Cu2CdPbS2Se2 (Fmm2) by PBEsol → volume per atom 23.1 Å^3/atom
Fe3AlNi2 (P3m1) by PBEsol (remark: doubtful) → volume per atom 10.7 Å^3/atom
elpasolite Cs2LiYCl6 (Fm-3m) by HSE06 → volume per atom 29.3 Å^3/atom [measured: volume 28.82 Å³/atom (diffraction)]
YNiZnSi2 (I-4m2) by optB86b-vdW → volume per atom 15.7 Å^3/atom
V2MnFeRu4 (I4/mmm) by PET-OMat-S (machine-learned potential) → volume per atom 13.4 Å^3/atom
BeS (P4_2/mnm), +4.5% biaxial strain in the (001) plane by r2SCAN → volume per atom 16.2 Å^3/atom
Sn7S5Se2 (R-3m) by B3LYP+SOC → volume per atom 27.2 Å^3/atom
Ga3AlAsBi3 (Pmm2) by r2SCAN → volume per atom 29.5 Å^3/atom
Zr2PbAsTe2 (P-4m2) by r2SCAN+D3(BJ) → volume per atom 23.7 Å^3/atom
CdPb3Sn2Te6 (Pm), at 3 GPa by r2SCAN → volume per atom 31.0 Å^3/atom
Ag2CdGeSe3Te (Cm), +1.6% biaxial strain in the (010) plane by PBEsol → volume per atom 27.4 Å^3/atom
MAX-phase Ta2GaC, +1.2% biaxial strain in the (0001) plane by PBEsol → volume per atom 14.2 Å^3/atom